InGaSeTe, sheet, two layers, parallel, Se over Ga | PET-OMAD-S+D3(BJ) (machine-learned potential) | binding energy of the two layers: 0.502 J/m²
Al4SbAsBi2 (P-4m2), (2+2) SL | MACE-MPA-0 (machine-learned potential) | formation energy: -0.1 eV per atom
cubic TiLaO3 | MACE-MPA-0 (machine-learned potential) | formation energy: -3.3 eV per atom
BiSbSeTe2, 2D sheet, bilayer, parallel stacking, Te over Se | PBE+D3(BJ) (remark: doubtful) | ionization energy: 4.9 eV
AlGa2InP4 (Pm) | PBEsol+D3(BJ) | hole mass (harmonic mean over directions): 0.237 m_e
WSSe, 2D sheet, parallel-stacked bilayer with S in the hollow position | HSE06@PBE | theoretical band gap: 1.5 eV
Pd3CoSeSTe2 (P3m1), 1 + 1 superlattice | DFT (PBE) | density: 8.164 g/cm³ | mean distance to the nearest neighbour: 2.612 Å | lattice constant a: 3.918 Å | lattice constant c: 11.39 Å | mean distance from Se to its 6 nearest neighbours: 2.694 Å | mean distance from S to its 6 nearest neighbours: 2.632 Å
SnS2, 2D sheet | HSE06 hybrid DFT | ionization energy: 7.4 eV
ZrHfSiGeO8 (P2), (2+2) SL | SevenNet-l3i5 (machine-learned potential) | shear modulus (Hill average): 85.46 GPa | Young's modulus (Hill average): 226.9 GPa | Poisson's ratio (Hill average): 0.328 | longitudinal speed of sound in a polycrystal: 7.078 km/s | transverse speed of sound in a polycrystal: 3.583 km/s | elastic Debye temperature: 548.5 K
Al4IrNiCo2 (P4/mmm), (1+1) SL | PET-OMat-S (machine-learned potential) | elastic constant C44: 125.8 GPa | Poisson's ratio (Hill average): 0.320 | longitudinal speed of sound in a polycrystal: 5.893 km/s | transverse speed of sound in a polycrystal: 3.029 km/s | elastic Debye temperature: 437.0 K
Zn2SeTe (P-4m2) | B3LYP | theoretical band gap: 2.3 eV; vs experiment: ZnSe0.5Te0.5 (alloy, F-43m): band gap = 2.3 eV
cubic perovskite MgAgF3 (Pm-3m) | DFT (PBEsol) (remark: doubtful: it includes the strain energy of another functional's geometry) | formation energy: -2.6 eV per atom
WTe2, 2D sheet, 2L, θ = 180°, Te atop W | DFT (PBEsol) | ionization energy: 4.6 eV
HfTiSiGe (Pm) | r2SCAN meta-GGA | lattice constant a: 5.171 Å | lattice constant b: 3.746 Å | lattice constant c: 6.783 Å | density: 8.266 g/cm³ | mean distance to the nearest neighbour: 2.569 Å | β of the conventional cell: 90.27 °
Ca2TeSe (P4/mmm), (3+3) SL | DFT (PBEsol) | volume: 28 Å³ per atom
MgCl2, 2D sheet, parallel bilayer, Cl-on-Cl stacking | PBE+D3(BJ) | theoretical band gap: 5.9 eV
rutile VO2 (P4_2/mnm) | DFT (PBEsol) | volume: 10 Å³ per atom; vs experiment: volume = 9.77 Å³/atom (diffraction)
CrPI, 2D sheet | HSE06 hybrid DFT | magnetic moment: 0.7 μB per atom
Zr2TiHfN4 (Pmm2), (2+2) SL | DFT (PBEsol) | mean distance from Ti to its 6 nearest neighbours: 2.187 Å
ZnCdSeTe (P3m1) | DFT (PBEsol) | formation energy: -0.5 eV per atom
NbZrCaBaO6 (Cm), (1+1) SL | DFT (PBE) (remark: doubtful) | density of states within about 0.4 eV of the Fermi level: 0.212 states/eV per atom
cubic BaCl2 | PET-MAD-S 1.6 (machine-learned potential) | longitudinal speed of sound in a polycrystal: 3.695 km/s | transverse speed of sound in a polycrystal: 1.888 km/s | elastic Debye temperature: 196.4 K
Ta2NbVC2 (P3m1), 2 + 2 superlattice | DFT (PBE) | formation energy: -0.6 eV per atom
MoTe2, 2D sheet | optB88-vdW | ionization energy: 5.1 eV